Crystal & Symmetry & Case & Method & Remark & Result & lab value \\
\hline
C2H12Ga2N2 & P21/c & at 0.5 GPa & HSE06+D3 & - & lattice constant a 4.927 Å; b-axis lattice constant 7.113 Å; unit cell dimension c 10.54 Å; crystallographic density D$_x$ 2.037 g/cm^3; average nearest-neighbor distance 1.228 Å; shortest N–X distance (X in the first shell) 1.019 Å & - \\
C$_9$H$_5$N & P$\bar{1}$, triclinic & - & r2SCAN+D4 & - & mean atomic volume 11 Å³ per atom & volume = 11.57 Å³/atom (173 K, diffraction) \\
Mn-Fe-Pt-Co compound Mn$_2$FePtCo$_2$ & P4mm, tetragonal & - & r2SCAN & doubtful & net magnetization 1.7 μB per atom & - \\
GaCoF6 & R-3 & at 7.5 GPa & PBEsol & - & net magnetization 0.5 μB per atom & - \\
Ni$_9$Cd$_3$CN$_2$ & P$\bar{3}$m1, trigonal & - & HSE06 & doubtful: it includes the strain energy of another functional's geometry & enthalpy of formation -0.1 eV/atom & - \\
Ba$_2$Cu$_2$PAs & P$\bar{6}$m2, hexagonal & (10$\bar{1}$0) plane strained biaxially by -1.5% & PBEsol & - & mean atomic volume 23 Å³ per atom & - \\
ZnSnP$_{14}$ (zinc tin phosphide) & Pnma, orthorhombic & +1.5% [010] uniaxial strain & r2SCAN & - & E$_{strained}$ − E$_{unstrained}$ 2.461 meV per atom; uniaxial tensile stress (negative in compression) 2.483 GPa & - \\
Au3Ag4Pd2In3 & P3m1 & - & HSE06 & - & mean atomic volume 19 Å³ per atom & - \\
C$_4$H$_5$N$_3$O$_5$ & P$\bar{1}$, triclinic & - & r2SCAN+rVV10 & doubtful: it includes the strain energy of another functional's geometry & enthalpy of formation -0.5 eV/atom & - \\
SnGe$_8$Si$_3$ & P3m1, trigonal & - & PET-MAD-S 1.6 (machine-learned potential) & - & lowest optical phonon frequency at Γ (imaginary shown as negative) 38.09 cm⁻¹ & - \\
NaAuO$_2$ (sodium gold oxide) & Cmcm, orthorhombic & - & PBEsol & - & mean atomic volume 15 Å³ per atom & - \\
CaTiAs$_2$O$_8$ & P$\bar{3}$, trigonal & - & MACE-MPA-0 (machine-learned potential) & doubtful & bulk modulus B$_0$ 82 GPa & - \\
V-Re compound VRe & P2$_1$/m, monoclinic & - & PBEsol & - & mean atomic volume 14 Å³ per atom & - \\
SnIn$_2$GeP$_4$ & Fmm2, orthorhombic & (001) plane strained biaxially by -1.5% & PET-OMAD-S (machine-learned potential) & - & mean atomic volume 24 Å³ per atom & - \\
Pb3CdSe4 & R-3m & - & GW (G₀W₀@r2SCAN) & - & computed E$_g$ 0.8 eV & - \\
zircon-type ScVO$_4$ & - & - & PBEsol & - & 50th-percentile optical transition energy 6.332 eV & - \\
InAlSb$_2$ (indium aluminum antimonide) & R3m, rhombohedral & (0001) plane strained biaxially by -1% & LDA & - & computed E$_g$ 0.2 eV & - \\
Mg8SeTe7 & Pmm2 & - & MACE-MPA-0 (machine-learned potential) & - & mean atomic volume 33 Å³ per atom & - \\
InAlSbAs & P3m1, trigonal & - & r2SCAN & - & bulk modulus B$_0$ 56 GPa & - \\
Pd-Cu compound PdCu$_4$ & P4$_2$/m, tetragonal & (001) plane strained biaxially by +1.2% & v2-sregTM & - & N(E) within ~0.4 eV of E$_F$ 0.314 states/eV per atom & - \\
Hf-Ru-Zn compound Hf$_4$Ru$_3$Zn & P4/mmm, tetragonal & under 8 GPa pressure & r2SCAN & - & N(E) within ~0.2 eV of E$_F$ 0.214 states/eV per atom & - \\
Sr$_3$Nb$_2$TiO$_9$ (strontium niobium titanium oxide) & P$\bar{3}$m1, trigonal & - & MACE-MPA-0 (machine-learned potential) & - & lowest optical phonon frequency at Γ (imaginary shown as negative) 64.68 cm⁻¹ & - \\
FeIn$_2$S$_4$ (iron indium sulfide) & I$\bar{4}$, tetragonal & - & PBEsol & - & net magnetization 0.6 μB per atom & - \\
AuGe$_4$ (gold germanide) & Ccce, orthorhombic & (010) plane strained biaxially by -1.2% & r2SCAN & - & lattice constant a 5.884 Å; b-axis lattice constant 10.87 Å; unit cell dimension c 5.895 Å; crystallographic density D$_x$ 8.588 g/cm^3; average nearest-neighbor distance 2.617 Å; shortest Ge–X distance (X in the first shell) 2.604 Å & - \\
C4H12P10S8 & P-1 & - & PBEsol+D3(BJ) & doubtful: it includes the strain energy of another functional's geometry & enthalpy of formation 0.0 eV/atom & - \\
CsMnVF$_6$ (cesium manganese vanadium fluoride) & P$\bar{3}$1m, trigonal & - & SevenNet-0 (machine-learned potential) & - & transverse sound velocity v$_t$ of the polycrystalline aggregate 1.935 km s⁻¹; θ$_D$ from elastic constants 236.3 K & - \\
C$_3$H$_7$NO$_2$Se & P2$_1$2$_1$2$_1$, orthorhombic & - & HSE06+D3(BJ) & - & computed direct band gap 5.609 eV & - \\
COSe & R3m & +4.5% biaxial strain in the (10-10) plane & LDA & doubtful & harmonic average of the effective mass of holes over crystal directions 1.857 m_0 & - \\
Co-Cu-Al compound CoCu$_4$Al$_2$ & R$\bar{3}$m, rhombohedral & - & SevenNet-0 (machine-learned potential) & - & mean atomic volume 13 Å³ per atom & - \\
rhombohedral Cl2 F6 Ru1 & R-3 & - & r2SCAN+D3(BJ) & - & degree of spin polarisation around E$_F$ 100 %; largest local magnetic moment (spin contribution) 1.956 Bohr magnetons & - \\
Cu$_3$P (copper phosphide) & Pm$\bar{3}$m, cubic & - & HSE06 & - & computed direct band gap 1.442 eV; harmonic average of the effective mass of holes over crystal directions 0.707 m_0 & - \\
YSc2Si4 & Immm & - & r2SCAN & - & computed E$_g$ 0.0 eV & - \\